We ran DFT-HSE06 on LiBC4N4 (space group P-43m) and found that its computed band gap is 8.03 eV.
We ran DFT-r2SCAN on AgCuHgGeS4 (space group No. 82) and found that its computed band gap is 0.27 eV.
We ran DFT-HSE06 on BeZnSn2As4 (space group I-4) and found that its computed band gap is 1.16 eV.
When Mg4HgS5 (space group No. 160) is calculated with an optimally tuned hybrid with spin-orbit coupling, the computed band gap is 2.83 eV.
We ran DFT-HSE06 on Sr2HfO4 (space group No. 138) and found that its computed band gap is 5.42 eV.
When Ag2HgGeS4 (space group No. 82) is calculated with r²SCAN+rVV10, the computed band gap is 0.84 eV.
We ran DFT-HSE06 on LaGdO2 (space group R-3m) and found that its computed band gap is 0.00 eV.
When Ag4Mn3O8 (space group No. 155) is calculated with DFT-r2SCAN, the computed band gap is 1.18 eV.
When Na2ZnSi2O6 (space group No. 43) is calculated with DFT-HSE06, the computed band gap is 5.80 eV.
As measured, CsCuHfSe3 (Cmcm) has a band gap of 1.2 eV (powder, diffuse reflectance). We ran DFT-HSE06 on CsCuHfSe3 (space group No. 63) and found that its computed band gap is 1.17 eV.
We ran r²SCANh on MgMo2O4 (space group No. 227) and found that its computed band gap is 2.49 eV.
Experiment gives BiGaTeO6 (P312) a band gap of 3.49 eV (298 K, UV-vis diffuse reflectance). We ran DD-r²SCANH with spin-orbit coupling on BiGaTeO6 (space group No. 149) and found that its computed band gap is 3.73 eV.
When Na2UTeO7 (space group Imma) is calculated with DFT-HSE06, the computed band gap is 3.53 eV.
We ran DD-RSH-CAM with spin-orbit coupling on BeSnP2 (space group No. 122) and found that its computed band gap is 1.64 eV.
We ran r²SCAN+rVV10 on Ag6CrCl12 (space group No. 148) and found that its computed band gap is 0.00 eV.
In experiments on CdS (sphalerite, F-43m), the band gap is 2.4 eV. We ran DFT-HSE06 on CdS (space group No. 186) and found that its computed band gap is 2.12 eV.
Measurements on BaHf0.5Ti0.5O3 (alloy, amorphous) find an optical gap of 4.6 eV (film, direct allowed transition fit, spectroscopic ellipsometry). We ran DFT-r2SCAN on Ba2HfTiO6 (space group No. 123) and found that its computed band gap is 2.78 eV.
We ran DFT-r2SCAN on half-Heusler LuPdSb and found that its computed band gap is 0.23 eV.
When Sc2Cu5Al5 (space group No. 187) is calculated with DFT-r2SCAN, the computed band gap is 0.00 eV.
We ran DFT-HSE06 on LaFeTeO6 (space group No. 163) and found that its computed band gap is 3.79 eV.
We ran HSEsol on ZnAlPSe (space group No. 160) (ISPIN = 1) and found that its computed band gap is 2.45 eV.
When kesterite Cu2BeSnSe4 is calculated with DFT-r2SCAN, the computed band gap is 0.48 eV.
When Sr2Sn (space group Pnma) is calculated with evGW0, the computed band gap is 0.80 eV.
When SrCl4 (space group No. 2) is calculated with DFT-r2SCAN, the computed band gap is 3.08 eV.
We ran an optimally tuned hybrid with spin-orbit coupling on Ca2Hf7O16 (space group No. 148) and found that its computed band gap is 6.81 eV.
When rhombohedral PbNb2O6 (space group No. 160) is calculated with DFT-HSE06, the computed band gap is 3.97 eV.
When KAuSe2 (space group No. 127) is calculated with DFT-HSE06, the computed band gap is 1.59 eV.
When Cs2MnTe2 (space group No. 72) is calculated with DFT-HSE06, the computed band gap is 3.16 eV.
As measured, Bi2W2O9 (aurivillius-like) has a band gap of 3.0 eV. When Bi2W2O9 (space group No. 60) is calculated with DFT-HSE06, the computed band gap is 3.59 eV.
Measurements on GaS (3-layer polytype, R3m) find a band gap of 2.53 eV (nanostructure, optical). When GaS (space group No. 160) is calculated with HSE06+D3, the computed band gap is 2.18 eV.
When Bi3GaTe6 (space group No. 160) is calculated with HSE06+D3, the computed band gap is 0.00 eV.
When perovskite KZnF3 is calculated with DFT-HSE06, the computed band gap is 6.36 eV.